Calculated properties

With PBE, we obtain for In2GaAlN4 (space group P3m1) (external pressure of 9 GPa) a cell volume per atom of 12.8 Å3/atom.
Calculations on Zn4GeSi3P8 (space group P-4) with r2SCAN (remark: doubtful: it includes the strain energy of another functional's geometry) yield a ΔHf of -0.37 eV atom⁻¹.
Calculations on a 2D sheet of GeBi2Te4 with HSE06@PBE yield a calculated energy band gap of 0.72 eV.
Calculations on HfZrN2 (space group P-6m2) (-2% biaxial strain in the (0001) plane) with rSCAN yield a calculated energy band gap of 0.00 eV.
With PBE, we obtain for NiPdSi (space group F-43m) a calculated energy band gap of 0.00 eV.
Calculations on BaCaTi2O6 (space group Imm2) (under biaxial strain of -1% in the (001) plane) with PBEsol yield a calculated energy band gap of 2.31 eV.
As measured, unstrained Te (trigonal, P3121) has a highest zone-centre phonon of 140 cm⁻¹ (300 K, Raman scattering). With PBE+D3(BJ), we obtain for trigonal Te (space group P3121) (+1% biaxial strain in the (0001) plane) (remark: without LO-TO splitting) an ω_max(Γ) of 127 cm-1.
In experiments on KPdF3 (orthorhombic, GdFeO3 type, Pnma), the density is 4.4 g/cm³ (calculated from X-ray cell). Calculations on KPdF3 (space group Pm-3m) with PBEsol yield a crystal density of 4.455 g/cc, an average nearest-neighbor distance of 2.288 Å, a lattice parameter along the a axis of 4.226 Å and an average Pd-site bond length (6 nearest neighbors) of 2.113 Å.